DFT results

With GGA-PBEsol, we obtain for kesterite Cu<sub>2</sub>ZnSnSe<sub>4</sub> ((110)-plane biaxial strain: +2.25%) a calculated VBM–CBM gap of 0.00 eV. In experiments on unstrained Cu2ZnSnSe4 (kesterite, I-4), the band gap is 1.05 eV (direct, at zone centre, diffuse reflectance and transmission). With HSE06+D3, we obtain for tetragonal HgI in I4/mmm ((001)-plane biaxial strain: -3%, cell clamped out of plane) a calculated VBM–CBM gap of 2.22 eV. Measurements on HgI (I4/mmm) find a band gap of 2.37 eV (at 300 K, by optical absorption, on a single crystal). Calculations on triclinic C<sub>26</sub>H<sub>17</sub>F<sub>2</sub>NO<sub>4</sub> in P-1 (at p = 2 GPa) with rVV10 yield a calculated VBM–CBM gap of 2.66 eV. Calculations on rhombohedral Cd<sub>3</sub>Be<sub>2</sub>Se<sub>4</sub>Te in R3m (+3% [0001] uniaxial strain) with HSE yield a calculated VBM–CBM gap of 0.57 eV.